Simulation summary

| formula | symmetry | method | result | lab value |
|---|---|---|---|---|
| monoclinic AlIn$_{3}$Tl$_{4}$S$_{8}$ | Cc | HSE06 hybrid DFT | calculated min. direct gap 2.51 eV | - |
| monoclinic SnSbF$_{5}$ | Cc | HSE06 hybrid DFT | calculated min. direct gap 5.05 eV | - |
| Sr3GeO | P63/mmc | HSE06 hybrid DFT | calculated min. direct gap 1.36 eV; calculated electronic band gap E$_{g}$ with SOC included 1.30 eV; D$_{calc}$ 4.48 g/cm³; decomposition energy (negative if stable) 54 meV per atom | - |
| hexagonal CaAs | P-62m | r2SCANh | calculated min. direct gap 1.69 eV; calculated electronic band gap E$_{g}$ with SOC included 0.45 eV; D$_{calc}$ 3.62 g/cm³; decomposition energy (negative if stable) -46 meV per atom | - |
| orthorhombic Ag$_{2}$GeS$_{3}$ | Cmc2$_{1}$ | HSE06 hybrid DFT | calculated min. direct gap 1.86 eV; calculated electronic band gap E$_{g}$ with SOC included 1.68 eV; D$_{calc}$ 4.69 g/cm³; decomposition energy (negative if stable) -8 meV per atom | smallest direct gap = 2.13 eV (powder, UV-vis diffuse reflectance), band gap = 1.98 eV (optical absorption edge), density = 4.828 g/cm³ (orthorhombic, calculated from lattice parameters, X-ray) |
| cubic TiCu$_{3}$LiTe$_{4}$ | P-43m | HSE06 hybrid DFT | calculated min. direct gap 2.08 eV; calculated electronic band gap E$_{g}$ with SOC included 1.65 eV | band gap = 1.34 eV (powder, diffuse reflectance) |
| orthorhombic TaO$_{5}$As | Pnma | HSE06 hybrid DFT | calculated min. direct gap 4.76 eV; calculated electronic band gap E$_{g}$ with SOC included 4.70 eV | - |
| Ag6Re2O8TeSe | P21 | HSE06 hybrid DFT | calculated min. direct gap 1.94 eV; calculated electronic band gap E$_{g}$ with SOC included 1.93 eV | - |
| rhombohedral cadmium cyanamide (CdCN$_{2}$) | R-3m | HSEsol | calculated min. direct gap 3.67 eV; calculated electronic band gap E$_{g}$ with SOC included 3.59 eV; D$_{calc}$ 4.91 g/cm³; decomposition energy (negative if stable) 62 meV per atom | - |
| rhombohedral PbSrTe$_{2}$ | R-3m | HSE06 hybrid DFT | calculated min. direct gap 2.14 eV; calculated electronic band gap E$_{g}$ with SOC included 1.32 eV | - |
| rhombohedral AuLaO$_{2}$ | R-3m | HSE06 hybrid DFT | calculated min. direct gap 3.83 eV; calculated electronic band gap E$_{g}$ with SOC included 3.45 eV | - |
| rhombohedral GaInSe$_{3}$ | R3m | HSE06 hybrid DFT | calculated min. direct gap 1.27 eV | - |
| rhombohedral TaKN$_{2}$ | R-3m | HSE06 hybrid DFT | calculated min. direct gap 2.89 eV; calculated electronic band gap E$_{g}$ with SOC included 2.00 eV | TaKN2 (Pbca): band gap = 2.5 eV (powder, diffuse reflectance) |
| tetragonal Cu$_{2}$RaO$_{4}$ | P4/mnc | r2SCAN+U | calculated min. direct gap 1.84 eV | - |
| Zn5Al18O32 | R3m | HSE06 hybrid DFT | calculated min. direct gap 5.56 eV; D$_{calc}$ 4.26 g/cm³; decomposition energy (negative if stable) 37 meV per atom | - |
| trigonal Ta$_{7}$Y$_{3}$O$_{22}$ | P-31c | HSE06 hybrid DFT | calculated min. direct gap 5.53 eV; D$_{calc}$ 7.53 g/cm³; decomposition energy (negative if stable) 3 meV per atom | - |